First-principles data

| Crystal | Space group | Case | lab value | Method | Cell volume per atom [A^3/atom] |
|---|---|---|---|---|---|
| tetragonal zirconium oxide | - | - | volume = 11.16 Å³/atom (diffraction) | rMS-RPBEl | 11.6 |
| InAl₂P₃ | P3m1 | at 3 GPa | - | GFN1-xTB (tight binding) | 22.2 |